Calculations on Cu$_2$Si$_2$Ta in P$\bar{3}$m1, no. 164 with r2SCAN meta-GGA yield a net spin moment of 0.00 μB per atom.
Calculations on Hf$_2$N$_5$Sc$_2$Sr in C2/m, no. 12 with r2SCAN meta-GGA yield a net spin moment of 0.00 μB per atom.
Calculations on Nb$_2$Ni$_4$O$_9$ in Pbcn, no. 60 with r²SCAN+U yield a mass of O$_2$ liberated in step 1 per unit mass of starting material of 8.5 %.
With r²SCAN+rVV10, we obtain for IrKTe$_3$ in P2$_1$/m, no. 11 a mass density of 6.64 g/cm3, a ΔE vs. competing phases of 116 meV/atom, a cohesive energy of the solid of 3.71 eV per atom and an electronic DOS g(E$_F$) of 0.23 per eV per atom.
Calculations on F$_{36}$Ga$_8$GdIn$_3$ in P321, no. 150 with r2SCAN meta-GGA (remark: the magnetic order is undecided) yield a net spin moment of 0.15 μB per atom.
With r²SCAN+rVV10, we obtain for α-germanium selenide a volume per atom of 23.6 Å³ per atom. In experiments on GeSe (Pnma), the volume is 22.91 Å³/atom (diffraction).
With the study of adsorption in HSE06 (starting from r²SCAN+rVV10's structures), we obtain for the (010) Ag$_2$CdS$_2$Se$_2$Sn surface in Pc, no. 7 an oxygen adsorption energy calculated with the HSE06 hybrid functional of 2.53 eV, a sulfur adsorption energy calculated with the HSE06 hybrid functional of 1.02 eV and an E$_{ads}$(O) − E$_{ads}$(S) (HSE06) of 1.51 eV.
With DFT-LDA, we obtain for the (0001) C$_2$TiV$_2$ surface in R$\bar{3}$m, no. 166 a surface energy γ of 2.88 J/m2.